mBJ run on scheelite strontium tungstate [I41/a], sheared by +4.5% between the [001] and [100] axes finished: computed Eg^dir = 5.386 eV
PET-OMat-S (machine-learned potential) run on Zr5Mn3 [P4/mmm] finished: bulk elastic modulus = 103 GPa
DFT (r2SCAN) run on W2Mo2Ni [P1], (001) biaxial strain, ε = -0.75% finished: volume = 14.9 A^3/atom
r²SCAN+D3(BJ) run on 1T-NbTe2 [P-3m1], -2.4% uniaxial strain along [11-20] finished: average lateral strain = 0.646 %
hybrid DFT (HSE06) run on Co2B [I4/mcm], +1% uniaxial strain along [110], other dimensions held (remark: doubtful: the cells may differ in a second way, such as a distortion that only some of them made, so their differences needn't come from the stated change) finished: electronic density of states near the Fermi level (within about 0.2 eV) = 0.168 states/eV per atom, spin polarization near EF = 3.82 %, largest local spin magnetic moment μ_spin = 1.698 μB, strain energy per atom = 0.636 meV/atom, σ_uniaxial (tensile > 0) = 4.400 GPa [measured: unstrained Co2B (I4/mcm): ordered moment = 0.764 μB (for Co, saturation magnetization)]
DFT (PBEsol) run on Ni5InSn2 [R3m], at 2 GPa finished: computed band gap Eg = 0.00 eV
DFT (r2SCAN) run on RbGeTe2 [I4/mcm] finished: ρ_calc = 4.912 g/cm^3, average nearest-neighbor distance = 2.954 Å, lattice parameter along the a axis = 8.881 Å, lattice parameter c = 7.085 Å, ⟨dNN⟩ (Ge site, 4-fold coordination) = 2.758 Å
r²SCANh run on BiGa2FeO6 [R3], cell parameters taken from BiIn2FeO6 finished: total magnetic moment per atom = 0.50 μ_B/atom
DFT (PBEsol) run on La3Co2NiSn3 [P-62m] finished: softest optical mode frequency at q = 0 (negative if unstable) = 83.48 cm⁻¹
DFT (PBEsol) run on α2-trititanium aluminide, (10-10) biaxial strain, ε = -1.2% finished: strain energy per atom = 3.220 meV/atom, mean in-plane stress σ∥ (positive = tensile) = -2.768 GPa
DD-r²SCANH run on CHCl3 [P63], at 3 GPa finished: computed band gap Eg = 8.38 eV
DFT (r2SCAN) run on Sc2SeTe2 [R-3m] (remark: doubtful: it includes the strain energy of another functional's geometry) finished: E_f = -1.55 eV per atom
DFT (r2SCAN) run on B5AlN4P2 [R3], +1% biaxial strain parallel to (0001), zero out-of-plane strain finished: computed Eg^dir = 2.896 eV
hybrid DFT (HSE06) run on RbMgAs [P4/nmm] finished: computed Eg^dir = 1.839 eV, G_VRH = 17.66 GPa, modulus of elasticity (Hill average) = 42.85 GPa, stiffness matrix element C11 = 66.18 GPa, stiffness matrix element C12 = 8.66 GPa, stiffness matrix element C13 = 13.76 GPa
DFT (PBEsol) run on AlGa3O6 [R3], +1% biaxial strain in the (0001) plane finished: electron effective mass = 0.26 mₑ
PBEsol+DMFT run on potassium tetrafluoronickelate (K2NiF4) [I4/mmm] (remark: not the ground state) finished: highest long-lived on-site d-electron moment in the paramagnetic (PM) phase = 1.928 μB, max. instantaneous d moment = 1.946 μB